When orthorhombic Al$_{2}$AsIn$_{2}$Sb$_{3}$ [Pmm2] is calculated with PET-OMAD-S (machine-learned potential) (remark: without LO-TO splitting), the highest zone-center phonon frequency is 322 cm⁻¹. In experiments on unstrained SrTiO3 (cubic perovskite, Pm-3m), the highest zone-centre phonon is 546 cm⁻¹ (earlier experimental reports). We ran rigid-ion Morse (force field) on tetragonal strontium titanium trioxide [I4/mcm] (under uniaxial strain of +2% in the [001] direction, other dimensions fixed) (remark: doubtful; without LO-TO splitting) and found that its highest zone-center phonon frequency is 833 cm⁻¹.